First-principles data

- MgZnO2 (R3m, #160): HSE06@PBE calculated E_g (direct) 3.456 eV; vs lab value: MgZnO2 (alloy, P63mc): band gap = 4.5 eV (film)